Sc5InN6 (Cmmm), +2% biaxial strain in the (100) plane | HSEsol | computed band gap 1.4 eV
cubic perovskite LAO, +2% biaxial strain in (001), no Poisson relaxation | GGA-PBE | computed band gap 3.3 eV [observed: unstrained LaAlO3 (R-3c): band gap 5.6 eV (single crystal, optical measurement)]
Ge2Ga2Te5 (P-3m1), +1.6% biaxial strain in the (0001) plane, other dimensions held | GGA-PBEsol | computed band gap 0.0 eV
YTi2Ga2Sb (P4mm), under an applied pressure of 2 GPa | SCAN | computed band gap 0.0 eV
HZO (Cmmm) | HSE06@PBE | computed band gap 5.7 eV
cubic lithium bismuthide | GGA-PBE | computed band gap 0.4 eV [observed: band gap 0.7 eV (thermal gap)]
BaCaF2Cl2 (P4mm) | PBE+D3 | computed band gap 5.4 eV
Zr3HfO8 (P4/mmm), under an applied pressure of 4.5 GPa | HSE06@PBE | computed band gap 5.4 eV